Calculated properties

crystal, space group, case, expt., functional, remark, result
Ge6SSeTe4, P3m1, -, -, HISS, -, "calculated direct gap E_g,dir 1.247 eV"
Ba5SrZrO8, "Immm, No. 71", -, -, r2SCAN+D3(BJ), -, volume 20 Å³ per atom
LaCo3Pd2, "Cmmm, No. 65", -1% uniaxial strain along [010], -, DFT (PBEsol), -, DOS within ~0.2 eV of E_F 1.006 states/eV per atom; spin polarisation in the vicinity of the Fermi level -64.86 %; largest single-site spin moment (m_max) 1.575 μ_B; elastic strain energy 0.873 meV per atom; axial stress under uniaxial loading (tensile positive) -1.675 GPa
VRh, "Pmma, No. 51", on the lattice of CrRh, -, r2SCAN meta-GGA, -, minimum optical phonon frequency ω_min at the Γ point (imaginary modes negative) 68.14 cm-1
LaNiAl3, I-4m2, -, -, DFT (PBEsol), -, DOS within ~0.2 eV of E_F 0.599 states/eV per atom
ScPdAs, "F-43m, No. 216", -, -, HSE06 hybrid DFT, -, "calculated direct gap E_g,dir 1.057 eV"
GeCO2Cl, "C2/m, No. 12", on the lattice of PbCO2Cl, -, TPSSh, -, "calculated direct gap E_g,dir 3.417 eV"
TiPdGe, "P-62m, No. 189", +1.2% biaxial strain in the (0001) plane, -, rSCAN, -, DOS within ~0.2 eV of E_F 0.405 states/eV per atom
K2CaCd2Te4, C2/m, -, -, r2SCAN meta-GGA, without LO-TO splitting, ω_max(Γ) 197 cm-1
Sn3Se2Te4, "P-3m1, No. 164", -, -, rVV10, -, DOS within ~0.2 eV of E_F 0.623 states/eV per atom
SrSn2Te3, P-3m1, -, -, HSE06 hybrid DFT, -, calculated E_g 1.1 eV
VMo2CrO6, R3, -, -, DFT-LDA, -, volume 9 Å³ per atom
La2Zn4AlGa3, C222, -, -, DFT (PBEsol), -, bulk elastic modulus 81 GPa
AlPS4, I-4, +1% biaxial strain in the (001) plane, -, r2SCAN meta-GGA, -, minimum optical phonon frequency ω_min at the Γ point (imaginary modes negative) 109.4 cm-1; isotropic average of the lattice thermal conductivity tensor at room temperature 8.963 W/m·K; κ_lat ⊥ c at room temperature 8.496 W/m·K; c-axis κ_lat at room temperature 9.896 W/m·K; orientation-averaged phonon thermal conductivity at room temperature for isotopically pure material 9.045 W/m·K
HfIr2Zn, "Fm-3m, No. 225", -, -, MS0, -, formation energy from the elements -0.7 eV per atom
1T-MnSe2, P-3m1, -, MnSe2 (Pa-3): volume 22.02 Å³/atom (diffraction), r2SCAN+rVV10, -, volume 21 Å³ per atom
Mg2Pd3Sb, P-3m1, -, -, PET-MAD-S 1.6 (machine-learned potential), without LO-TO splitting, ω_max(Γ) 251 cm-1
Zn2Hg4Se5Te, P3m1, -, -, DFT (PBEsol), -, minimum optical phonon frequency ω_min at the Γ point (imaginary modes negative) 17.11 cm-1
Pb2Mg2STe2Se, "Amm2, No. 38", -, -, PET-OMat-S (machine-learned potential), -, formation energy from the elements -0.7 eV per atom
Sc2O2IBr, C2/m, -, -, MACE-MPA-0+D3(BJ) (machine-learned potential), doubtful: the cell and its end members may not have kept one structure, excess enthalpy over a mechanical mixture of C2/m ScOI and C2/m ScOBr 9.127 meV per atom
Y2ScInN4, "Pmmm, No. 47", -, -, WC, -, m_e* 0.22 m_e
rock-salt CdS, Fm-3m, "+1% uniaxial strain along [111], other dimensions held", unstrained CdS (P63mc): band gap 2.58 eV (at 1.3 K), HSE06 hybrid DFT, -, "calculated direct gap E_g,dir 2.484 eV"
Ca2CdS3, "Immm, No. 71", -, -, DFT (PBEsol), -, bulk elastic modulus 55 GPa
YIn2S3, "P-3m1, No. 164", -, -, HSE06 hybrid DFT, -, minimum optical phonon frequency ω_min at the Γ point (imaginary modes negative) -79.20 cm-1